GLLB-SC run on cubic BaO3Ti (remark: doubtful) finished: harmonic average of the effective mass of holes over crystal directions = 1.571 m_0
PET-OMat-S (machine-learned potential) run on tetragonal O6PbSnTi2 [P4/mmm] finished: mean atomic volume = 12.4 Å³ per atom
DFT-PBEsol run on willemite-II N4Si3 [I-43d] (remark: doubtful: it includes the strain energy of another functional's geometry) finished: relative energy vs. the P63/m polymorph = 85.19 meV per atom
DFT-r2SCAN run on tetragonal BaIn2 [P4/nmm], uniaxially strained by -1.5% along [110] (remark: without LO-TO splitting) finished: top zone-centre optical mode = 132 cm⁻¹
PET-OMAD-S (machine-learned potential) run on hexagonal I5Mg4P [P-62m] (remark: without LO-TO splitting) finished: top zone-centre optical mode = 382 cm⁻¹
SCAN run on hexagonal FeS2SbTe2 [P-6m2] finished: total magnetic moment per atom = 0.33 μB/atom
r2SCAN+D3(BJ) run on rhombohedral STeW [R3m] finished: mean atomic volume = 21.4 Å³ per atom
DFT-PBE run on trigonal PbTe2Zn [P3m1] finished: harmonic average of the effective mass of holes over crystal directions = 0.479 m_0
rev-vdW-DF2 run on monoclinic Ge3Se2SnTe2 [Pm], ε_biax = -0.5% in the (001) plane finished: unit-cell edge length a = 4.458 Å, lattice constant b = 4.108 Å, c-axis length = 11.70 Å, mass density = 5.813 g/cm³, nearest-neighbor distance averaged over all atoms = 2.708 Å, d_min(Sn–first shell) = 2.769 Å
DFT-PBEsol run on rhombohedral Ga2InO6Sc [R3], uniaxially strained by -1% along [1-100] finished: mean lateral strain ε_lat = 0.359 %
DFT-PBE run on cubic AuCTi3 [Pm-3m] finished: bulk modulus B0 = 171 GPa
DFT-PBEsol run on monoclinic O4PdSe [C2/c] finished: d_min(O–first shell) = 1.690 Å, maximum first-shell O–neighbour separation r_max = 1.694 Å
r2SCAN+D3(BJ) run on monoclinic ordered Sn0.75Ge0.25Se2 [P2/m] (remark: doubtful: the gap is so narrow that the bands may be inverted) finished: electron effective mass = 0.33 m_0
DFT-PBEsol run on orthorhombic NbO8Ta2V [Cmmm], ε_biax = -2% in the (010) plane finished: unit-cell edge length a = 6.597 Å, lattice constant b = 6.864 Å, c-axis length = 5.836 Å, mass density = 7.964 g/cm³, nearest-neighbor distance averaged over all atoms = 1.983 Å, d_min(Ta–first shell) = 1.963 Å
PBEsol+SOC run on LiRh [P-6m2], -3% biaxial strain in the (0001) plane, other dimensions held finished: average DOS within approximately ±0.2 eV of the Fermi level = 0.676 states/eV per atom, Fermi velocity averaged over the Fermi surface = 4.622 10⁵ m/s
DFT-HSE06 run on trigonal ordered GaSe0.5S0.5 [P3m1] finished: calculated minimum direct band gap = 2.044 eV
PBE+D3(BJ) run on tetragonal CuO2Sn [P4mm], +3% [100] uniaxial strain, lateral dimensions fixed finished: nearest-neighbor distance averaged over all atoms = 2.046 Å, d_min(Sn–first shell) = 2.259 Å, maximum first-shell Sn–neighbour separation r_max = 2.283 Å
DFT-PBEsol run on monoclinic CO4Si [P21] finished: electron effective mass = 0.59 m_0
DFT-PBEsol run on trigonal ordered Si0.5Ge0.5 [P3m1], uniaxially strained by -2% along [0001] finished: lowest optical phonon frequency at Γ (imaginary shown as negative) = 59.10 cm⁻¹
DFT-PBEsol run on Ge2STe [R3m] finished: mean atomic volume = 22.4 Å³ per atom
PET-OMAD-S+D3(BJ) (machine-learned potential) run on cubic O3SrTi [Pm-3m] finished: mean atomic volume = 11.5 Å³ per atom [experiment: volume = 11.91 Å³/atom (diffraction)]
DFT-PBE run on InAlTe2 [R-3m], +1.2% uniaxial strain along [11-20] finished: average DOS within approximately ±0.2 eV of the Fermi level = 0.186 states/eV per atom, Fermi velocity averaged over the Fermi surface = 6.811 10⁵ m/s, strain energy Es = 0.498 meV per atom, axial stress under uniaxial loading (tensile positive) = 0.485 GPa
DFT-r2SCAN run on rhombohedral Gd2PSe [R-3m], (0001) plane strained biaxially by +1.5%, remaining dimensions unchanged finished: total magnetic moment per atom = 0.00 μB/atom
PBE+D3(BJ) run on SrGa3 [Pm-3m] finished: mean atomic volume = 22.3 Å³ per atom
HSE06@PBE run on orthorhombic O6SnSr2Zr [Amm2] finished: calculated minimum direct band gap = 5.552 eV
PBE+D3 run on rock-salt GaN [Fm-3m] finished: bulk modulus B0 = 217 GPa [experiment: bulk modulus = 208 GPa (rock salt, high-pressure phase, bulk sample, high-pressure X-ray diffraction)]
DFT (LDA) run on hexagonal GaLu2O6Sc [P-6m2], strained +3% in shear between [11-20] and [1-100] finished: nearest-neighbor distance averaged over all atoms = 2.008 Å, d_min(Sc–first shell) = 1.986 Å, maximum first-shell Sc–neighbour separation r_max = 2.050 Å
PBE+D3(BJ) run on monoclinic Cl4Ti [P2/c], keeping the ZrCl4 lattice finished: nearest-neighbor distance averaged over all atoms = 2.270 Å, mean distance between the titanium site and the 6 closest atoms = 2.385 Å
DFT-r2SCAN run on Nb2MoCN2 [P3m1] finished: calculated bandgap = 0.00 eV
DFT (LDA) run on orthorhombic Ge2O8SiW [Immm], ε_biax = +1.2% in the (001) plane finished: average DOS within approximately ±0.4 eV of the Fermi level = 0.216 states/eV per atom, strain energy Es = 4.867 meV per atom, direction-averaged in-plane stress σip (positive for tension) = 6.615 GPa
DFT-PBE run on tetragonal AsBaY [I4/mmm], ε_biax = +1% in the (110) plane finished: unit-cell edge length a = 4.471 Å, c-axis length = 17.76 Å, mass density = 5.634 g/cm³, nearest-neighbor distance averaged over all atoms = 2.963 Å, d_min(As–first shell) = 2.875 Å, maximum first-shell As–neighbour separation r_max = 3.510 Å
DFT-PBE run on monoclinic AsCsH2O4 [P21/m], uniaxially strained by +0.5% along [100] (remark: doubtful) finished: harmonic average of the effective mass of holes over crystal directions = 5.742 m_0